First-principles data

r²SCAN run on hexagonal HfB₂, (10-10) in-plane biaxial strain of +2.25% finished: volume = 10 Å³ per atom; vs measured: unstrained HfB2 (P6/mmm): volume 9.90 Å³/atom (diffraction)